Simulation summary

HSE run on AlIrMo3Ti3 (R3) finished: ΔE_f = -0.4 eV per atom
GGA-PBEsol run on OPRuY (P4/nmm) finished: density of states within about 0.2 eV of the Fermi energy = 0.324 states/eV per atom, Hill shear modulus = 53.17 GPa, Young's modulus (Voigt–Reuss–Hill average) = 139.5 GPa, elastic constant C11 = 233.8 GPa, elastic constant C12 = 119.8 GPa, elastic constant C13 = 82.67 GPa
HSE run on MgZn4Se5 (I-4m2) finished: calculated energy band gap = 2.5 eV
GGA-PBEsol run on MoSi2-type Ti2Pd (I4/mmm) finished: Θ_D (elastic) = 411.3 K
MS-B86bl run on CuMg4Rh (I422) finished: density of states within about 0.2 eV of the Fermi energy = 0.236 states/eV per atom
SevenNet-0 (machine-learned potential) run on BaCoNiP2 (I-4m2) (remark: without LO-TO splitting) finished: top zone-centre optical mode = 341 cm-1
GGA-PBEsol run on Ge3SiTiW (Amm2) finished: volume = 15 Å³/atom
TASK run on rutile VO2 (P42/mnm), at 4.5 GPa finished: calculated energy band gap = 0.0 eV; vs experiment: VO2 (monoclinic) at ambient pressure: band gap = 0.7 eV (semiconducting phase below 67 C)
r²SCAN run on Br2Cl4Cs2Se (I4/mmm) finished: hole effective mass m_h* harmonically averaged over directions = 1.954 m_0
M11 run on GeSi5 (P3m1) finished: calculated energy band gap = 5.1 eV
HSEsol run on HfTiSe4 (P2/m), +2% biaxial strain in the (100) plane finished: calculated energy band gap = 0.5 eV
PET-OMat-S (machine-learned potential) run on AlGa2In3P6 (P-4m2) finished: volume = 24 Å³/atom
MACE-MPA-0 (machine-learned potential) run on Hf3ZrCN3 (P4/mmm) finished: elastic constant C44 = 137.1 GPa, Poisson's ratio from the Hill-averaged bulk and shear moduli = 0.261, isotropic aggregate V_P = 6.377 km/s, polycrystalline transverse sound velocity = 3.626 km/s, Θ_D (elastic) = 524.7 K
HSE run on Ag2Ca4CoCuN2 (I4/mmm) finished: calculated energy band gap = 0.0 eV
r²SCAN run on moganite (O2Si), biaxially strained by +3% in the (100) plane, cell otherwise fixed finished: nearest-neighbor distance averaged over all atoms = 1.613 Å, min. O–1NN distance = 1.612 Å, longest O bond length in the first coordination shell = 1.619 Å
HSE run on AsBaCdH (P4/nmm) (remark: without LO-TO splitting) finished: top zone-centre optical mode = 793 cm-1
r²SCAN run on A15 Nb3Rh, ε_biax = +1.5% in the (001) plane finished: density of states within about 0.2 eV of the Fermi energy = 0.662 states/eV per atom, total energy per atom referenced to zero strain = 10.23 meV/atom, ⟨σ_∥⟩ (tension positive) = 6.272 GPa
QSGW run on B2NP (R3m), ε_biax = +3% in the (10-10) plane finished: calculated minimum direct energy gap = 2.143 eV
r²SCAN+D3(BJ) run on SiCl4 (I-42m), on the lattice of SiBr4 (remark: without LO-TO splitting) finished: top zone-centre optical mode = 593 cm-1
HISS run on L12 Ir3Ta finished: volume = 15 Å³/atom; vs experiment: volume = 14.70 Å³/atom (diffraction)
r²SCAN run on TiAl3 (Pmmm) finished: electron-phonon resistivity at 300 K = 20 μΩ·cm; vs experiment: TiAl3 (phase not stated): resistivity = 16.5 μΩ cm (fused sample)
r²SCAN run on GePt2SiTi2 (R3m) (remark: without LO-TO splitting) finished: top zone-centre optical mode = 328 cm-1
GGA-PBEsol run on CoSn (P2_1/m), same cell size and shape as AuSn finished: density of states within about 0.2 eV of the Fermi energy = 1.081 states/eV per atom, ⟨v_F⟩ = 2.822 10⁵ m/s, spin polarisation near the Fermi level = -55.38 %, maximum spin magnetic moment on a single atom = 1.546 Bohr magnetons
GGA-PBEsol run on MgSe2Te2Zn3 (P3m1), at 8 GPa (remark: without LO-TO splitting) finished: top zone-centre optical mode = 365 cm-1